Computed values

Task: estimate the MACE-MPA-0 (machine-learned potential) result for Rb2MgGeTe4 in I-42m (-1.6% biaxial strain in the (100) plane).
Answer: energy relative to the unstrained cell 2.011 meV/atom and mean in-plane stress, positive in tension -0.544 GPa

Task: estimate the r2SCAN result for GeSi₂ in I4₁/amd, no. 141 (uniaxially strained by +2% along [100]).
Answer: volume 21 Å³ per atom

Task: estimate the rigid-ion Morse (force field) result for Cu₂O (copper(I) oxide) in Pn3̄m, no. 224 (uniaxially strained by +0.75% along [111]).
Answer: volume 13 Å³ per atom
As measured, unstrained Cu2O (Pn-3m) has a volume of 12.96 Å³/atom (diffraction).

Q: What does LDA give for ordered Zr₀.₅Ti₀.₅As in P3̄m1, no. 164?
A: The calculated band gap is 0.0 eV.